Computed values

| formula | symmetry | experiment | method | remark | result |
|---|---|---|---|---|---|
| cubic Laves phase YbRh₂ | - | - | r²SCAN | - | largest atom-resolved magnetic moment 0.45 μ_B; saturation magnetization 0.00 T; magnitude of the spin polarisation P at the Fermi energy 0.0 %; energetic preference for ferromagnetism over the lowest-lying alternative ordering -24 meV per magnetic atom |
| Ca5SnSb2 | I4/mcm | - | r2SCAN+rVV10 | - | largest atom-resolved magnetic moment 0.14 μ_B; saturation magnetization 0.05 T; magnitude of the spin polarisation P at the Fermi energy 73 %; energetic preference for ferromagnetism over the lowest-lying alternative ordering 121 meV per magnetic atom |
| LiVSe₂ | P6₃/mmc, No. 194 | - | r²SCAN | - | largest atom-resolved magnetic moment 1.61 μ_B; saturation magnetization 0.00 T |
| SrCoO3 | I4/mmm | SrCoO3 (cubic perovskite, Pm-3m): ordered moment 2.1 μB (polycrystal, for Co, electrochemical synthesis), saturation moment per atom 0.5 μB | r²SCAN | - | largest atom-resolved magnetic moment 2.20 μ_B; saturation magnetization 0.63 T; magnitude of the spin polarisation P at the Fermi energy 3 % |
| CaThCoH₅ | I4mm, No. 107 | - | r²SCAN | - | largest atom-resolved magnetic moment 0.81 μ_B; saturation magnetization 0.00 T; energetic preference for ferromagnetism over the lowest-lying alternative ordering -61.6 meV per magnetic atom |
| SrPtN | I4/mmm, No. 139 | - | r²SCAN | - | largest atom-resolved magnetic moment 0.22 μ_B; saturation magnetization 0.00 T; magnitude of the spin polarisation P at the Fermi energy 0.0 %; energetic preference for ferromagnetism over the lowest-lying alternative ordering -5 meV per magnetic atom |
| Gd₂FeH₆ | Fm3̄m, No. 225 | - | r²SCAN | - | largest atom-resolved magnetic moment 7.08 μ_B; saturation magnetization 2.17 T; magnitude of the spin polarisation P at the Fermi energy 100 %; energetic preference for ferromagnetism over the lowest-lying alternative ordering 52 meV per magnetic atom |
| layered LiTiO₂ | - | - | r²SCAN | the magnetic order is undecided | largest atom-resolved magnetic moment 0.65 μ_B; saturation magnetization 0.00 T; magnitude of the spin polarisation P at the Fermi energy 0.0 %; energetic preference for ferromagnetism over the lowest-lying alternative ordering -4 meV per magnetic atom |
| ScRu2In | Fm-3m | - | r²SCAN | the magnetic order is undecided | largest atom-resolved magnetic moment 0.19 μ_B; saturation magnetization 0.07 T; magnitude of the spin polarisation P at the Fermi energy 19 %; energetic preference for ferromagnetism over the lowest-lying alternative ordering 0.9 meV per magnetic atom |
| RaSrSb | Pnma, No. 62 | - | r2SCAN+rVV10 | - | largest atom-resolved magnetic moment 0.16 μ_B; saturation magnetization 0.09 T; magnitude of the spin polarisation P at the Fermi energy 66 %; energetic preference for ferromagnetism over the lowest-lying alternative ordering 63 meV per magnetic atom |
| BaEu₂SiO₅ | I4/mcm, No. 140 | - | r²SCAN | - | largest atom-resolved magnetic moment 6.74 μ_B; saturation magnetization 1.24 T; energetic preference for ferromagnetism over the lowest-lying alternative ordering 2 meV per magnetic atom |
| ScMnB₄ | Cmmm, No. 65 | - | r²SCAN | - | largest atom-resolved magnetic moment 1.74 μ_B; saturation magnetization 0.00 T; magnitude of the spin polarisation P at the Fermi energy 0.0 %; energetic preference for ferromagnetism over the lowest-lying alternative ordering -14 meV per magnetic atom |
| LiGdCoH₆ | F4̄3m, No. 216 | - | r²SCAN | - | largest atom-resolved magnetic moment 6.91 μ_B; saturation magnetization 0.00 T; magnitude of the spin polarisation P at the Fermi energy 0.0 %; energetic preference for ferromagnetism over the lowest-lying alternative ordering -12 meV per magnetic atom |
| CrSeBr | P4₂/mmc, No. 131 | - | r2SCAN+rVV10 | - | largest atom-resolved magnetic moment 2.91 μ_B; saturation magnetization 0.00 T; energetic preference for ferromagnetism over the lowest-lying alternative ordering -3 meV per magnetic atom |
| CaCuF₄ | I4/mcm, No. 140 | - | r2SCAN+rVV10 | - | largest atom-resolved magnetic moment 0.77 μ_B; saturation magnetization 0.00 T; energetic preference for ferromagnetism over the lowest-lying alternative ordering -2 meV per magnetic atom |
| ScRu₃Si₂ | P6/mmm, No. 191 | - | r2SCAN+rVV10 | - | largest atom-resolved magnetic moment 0.34 μ_B; saturation magnetization 0.12 T; magnitude of the spin polarisation P at the Fermi energy 17 %; energetic preference for ferromagnetism over the lowest-lying alternative ordering 3 meV per magnetic atom |
| CuZrTe₂ | P3m1, No. 156 | - | r²SCAN | - | largest atom-resolved magnetic moment 0.49 μ_B; saturation magnetization 0.09 T; magnitude of the spin polarisation P at the Fermi energy 19 %; energetic preference for ferromagnetism over the lowest-lying alternative ordering 7.2 meV per magnetic atom |
| La₂MgRu₃ | R3̄m, No. 166 | - | r²SCAN | - | largest atom-resolved magnetic moment 0.86 μ_B; magnitude of the spin polarisation P at the Fermi energy 0.0 % |
| In2CrVO6 | R3 | - | r2SCAN+U | the magnetic order is undecided | largest atom-resolved magnetic moment 2.48 μ_B; saturation magnetization 0.52 T; energetic preference for ferromagnetism over the lowest-lying alternative ordering 0.0 meV per magnetic atom |
| LuUC₂ | R3̄m, No. 166 | - | r²SCAN | - | largest atom-resolved magnetic moment 0.89 μ_B; saturation magnetization 0.00 T; magnitude of the spin polarisation P at the Fermi energy 0.0 %; energetic preference for ferromagnetism over the lowest-lying alternative ordering -7 meV per magnetic atom |
| CaPaPt₂P₂ | P3̄m1, No. 164 | - | r²SCAN | - | largest atom-resolved magnetic moment 0.51 μ_B; saturation magnetization 0.09 T; magnitude of the spin polarisation P at the Fermi energy 21 %; energetic preference for ferromagnetism over the lowest-lying alternative ordering 6 meV per magnetic atom |
| TiZn₂ | Fd3̄m, No. 227 | - | r²SCAN | - | largest atom-resolved magnetic moment 1.05 μ_B; saturation magnetization 0.35 T; magnitude of the spin polarisation P at the Fermi energy 17 %; energetic preference for ferromagnetism over the lowest-lying alternative ordering 51 meV per magnetic atom |
| Ti₃Mo | Fm3̄m, No. 225 | - | GGA-PBE | - | largest atom-resolved magnetic moment 0.84 μ_B; saturation magnetization 0.36 T; magnitude of the spin polarisation P at the Fermi energy 11 %; energetic preference for ferromagnetism over the lowest-lying alternative ordering 8 meV per magnetic atom |
| Na3MoF6 | P21/c | - | r2SCAN+U | the magnetic order is undecided | largest atom-resolved magnetic moment 1.74 μ_B; saturation magnetization 0.27 T; energetic preference for ferromagnetism over the lowest-lying alternative ordering 0.0 meV per magnetic atom |
| NbCl₃ | P6̄2m, No. 189 | - | rev-vdW-DF2 | - | largest atom-resolved magnetic moment 0.51 μ_B; saturation magnetization 0.00 T; energetic preference for ferromagnetism over the lowest-lying alternative ordering -14 meV per magnetic atom |
| Er3Sc | Pm-3m | - | r²SCAN | 4f moments left out | largest atom-resolved magnetic moment 0.49 μ_B; saturation magnetization 0.00 T; magnitude of the spin polarisation P at the Fermi energy 0.0 %; energetic preference for ferromagnetism over the lowest-lying alternative ordering -11 meV per magnetic atom |
| CuCoMn₂O₆ | R3, No. 146 | - | r2SCAN+U | - | largest atom-resolved magnetic moment 2.74 μ_B; saturation magnetization 0.24 T; magnitude of the spin polarisation P at the Fermi energy 100 %; energetic preference for ferromagnetism over the lowest-lying alternative ordering -30 meV per magnetic atom |
| TiPdSb | F4̄3m, No. 216 | - | r²SCAN | the magnetic order is undecided | largest atom-resolved magnetic moment 0.89 μ_B; saturation magnetization 0.00 T; magnitude of the spin polarisation P at the Fermi energy 0.0 %; energetic preference for ferromagnetism over the lowest-lying alternative ordering 0.0 meV per magnetic atom |
| TcAl2 | I4/mmm | - | r²SCAN | - | largest atom-resolved magnetic moment 0.51 μ_B; saturation magnetization 0.22 T; magnitude of the spin polarisation P at the Fermi energy 50 %; energetic preference for ferromagnetism over the lowest-lying alternative ordering 4 meV per magnetic atom |
| TiCuBe2 | R-3m | - | r²SCAN | - | largest atom-resolved magnetic moment 0.80 μ_B; saturation magnetization 0.24 T; magnitude of the spin polarisation P at the Fermi energy 10 %; energetic preference for ferromagnetism over the lowest-lying alternative ordering 71.8 meV per magnetic atom |
| UHfZr₂N₄ | R3m, No. 160 | - | r²SCAN | the magnetic order is undecided | largest atom-resolved magnetic moment 1.58 μ_B; saturation magnetization 0.24 T; magnitude of the spin polarisation P at the Fermi energy 16 %; energetic preference for ferromagnetism over the lowest-lying alternative ordering 1 meV per magnetic atom |
| LiBa₂Fe₂N₃ | C2/c, No. 15 | - | r²SCAN | - | largest atom-resolved magnetic moment 2.48 μ_B; saturation magnetization 0.00 T; energetic preference for ferromagnetism over the lowest-lying alternative ordering -432 meV per magnetic atom |